formula & space group & theory & E$_{form}$ [eV/atom] & observed \\
\hline
tetragonal molybdenum disilicide & I4/mmm & r2SCAN+rVV10 on rescaled r2SCAN geometries & -0.49 & formation enthalpy = -131 kJ/mol (298 K, thermochemical tables) \\
tetragonal TiTaN$_2$ & I4$_1$/amd & r2SCAN & -1.48 & - \\
cubic ScAl & Pm-3m & r2SCAN & -0.49 & - \\
tetragonal niobium trialuminide & I4/mmm & PBEsol on r2SCAN geometries & -0.42 & - \\
AuAl2 & Fm-3m & RPBE on r2SCAN geometries & -0.42 & formation enthalpy = -30.2 kcal/mol (298 K) \\